Calculated properties

* Na₂Ga₂OSe₃ [C2, no. 5], uniaxial strain ε = +1% along [010]: r2SCAN maximum first-shell bond length around selenium 2.427 Å, avg. transverse strain ε_T -0.399 %
* α-Mg₂C₃: r2SCAN unit-cell parameter a 5.264 Å, cell length b 6.401 Å, unit-cell parameter c 3.718 Å, ρ 2.244 g/cm^3, average distance from each atom to its closest neighbor 1.671 Å; vs experiment: a = 5.279 Å (powder X-ray diffraction, on the paper's own axes), density = 2.21 g/cm³ (X-ray density)
* CdInAlSe₃Te [P1, no. 1]: r2SCAN V/N 29.3 A^3/atom
* ZnS [P3m1, no. 156], biaxially strained by +2.4% in the (0001) plane, cell otherwise fixed: r2SCAN (remark: without LO-TO splitting) top zone-centre optical mode 328 1/cm; vs experiment: unstrained ZnS (F-43m): highest zone-centre phonon = 277 cm⁻¹ (Raman scattering at room temperature)
* Ba4Zn5Bi [C2/m]: optB88-vdW (remark: doubtful: the cell and its end members may not have kept one structure) enthalpy of mixing ΔH_mix from the Immm end members Ba₂Zn₃ and Ba₂Bi₃ 6.180 meV per atom
* Na₂HgSnCl₆ [R3, no. 146]: PET-MAD-S 1.6 (machine-learned potential) elastic constant C44 8.25 GPa, ν_VRH 0.378, polycrystalline P-wave velocity 3.201 km/s, transverse elastic wave velocity in the polycrystal 1.416 km/s, Θ_D (elastic) 159.4 K
* CaAuSb [P63mc], -1.2% uniaxial strain along [1-100]: HSE06 N(E) within ~0.2 eV of E_F 0.021 states/eV per atom, strain energy per atom 1.168 meV per atom, applied uniaxial stress (σ > 0 for tension) -1.231 GPa
* MgPtCuTl [F-43m, no. 216]: PET-OMAD-S (machine-learned potential) (remark: without LO-TO splitting) top zone-centre optical mode 236 1/cm
* ordered Ga₀.₈Al₀.₂P [R3m, no. 160]: r2SCAN+rVV10 electron band mass 0.35 m0
* HfSn₂C₃ [P3m1, no. 156]: HSE06 calculated band gap 1.86 eV
* CeOsSi₃ [I4mm, no. 107]: optPBE-vdW calculated band gap 0.00 eV
* SrSnO₂ [Pmmn, no. 59]: DD-r2SCANH calculated band gap 2.35 eV
* Rb3K2AgBi2 [R-3m]: PET-OMAD-S+D3(BJ) (machine-learned potential) V/N 36.6 A^3/atom
* ordered Hf₁.₅Zr₀.₅Sn [P-4m2, no. 115], (001) in-plane biaxial strain of -1.5%: r2SCAN+SOC calculated band gap 0.00 eV
* Sn₂TaSe₄Te₂ [C2/m, no. 12], (001) in-plane biaxial strain of -1%: rVV10 frequency of the lowest Γ-point optical mode (negative values denote imaginary frequencies) -79.00 1/cm
* AgAlS₂ [P6₃/mmc, no. 194]: PBEsol (remark: without LO-TO splitting) top zone-centre optical mode 490 1/cm
* Co₄Al₃Si [Im-3m, no. 229]: PET-OMat-S (machine-learned potential) V/N 11.3 A^3/atom
* La₂AsTe [R-3m, no. 166]: MS-B86bl V/N 31.7 A^3/atom
* AgAlSiS4 [I-4], +0.5% biaxial strain in the (001) plane: r2SCAN+D4 frequency of the lowest Γ-point optical mode (negative values denote imaginary frequencies) 65.26 1/cm, orientationally averaged electronic relative permittivity ε_r,∞ 4.995, orientationally averaged refractive index in the long-wavelength limit 2.235, optical anisotropy Δn (n_e − n_o) -0.021
* TeS₂ [P-3m1, no. 164], (0001) in-plane biaxial strain of -1.5%: HSE06+D3(BJ) calculated band gap 0.89 eV
* CaAg₂S₂ [P-3m1, no. 164]: PBEsol E_f -0.91 eV per atom
* Pb₄SSe₂Te [P2/m, no. 10]: LDA (remark: without LO-TO splitting) top zone-centre optical mode 168 1/cm
* ordered Sc₀.₂₅Al₀.₇₅N [P3m1, no. 156], (0001) in-plane biaxial strain of +1%: r2SCAN V/N 11.5 A^3/atom
* HgTeSeS [C2/m, no. 12]: r2SCAN+D3(BJ) calculated band gap 0.64 eV
* BiSbAlS₄Br [Cm, no. 8], biaxially strained by -2.4% in the (001) plane, cell otherwise fixed: HSE06+D3(BJ) calculated band gap 2.04 eV
* Zr₆Sn₂O [Fm-3m, no. 225]: HSE06 calculated band gap 0.00 eV
* TiSi₄TaC₆ [P3m1, no. 156]: HSE06 (remark: doubtful: it includes the strain energy of another functional's geometry) E_f -0.12 eV per atom
* SrAg₃Ga₂ [P6/mmm, no. 191]: LDA E_f -0.28 eV per atom
* Mg2Cd3Se2S3 [Cm]: r2SCAN V/N 25.6 A^3/atom
* CaSnSeO6 [P312]: PBEsol (remark: without LO-TO splitting) top zone-centre optical mode 660 1/cm
* NaLi₂TaSSe₃ [Cm, no. 8]: PBEsol V/N 33.4 A^3/atom
* WPtAu [P4/nmm, no. 129]: EAM (force field) (remark: doubtful: it relaxed to a cell whose proportions differ from the given one's by over 8%; without LO-TO splitting) top zone-centre optical mode 168 1/cm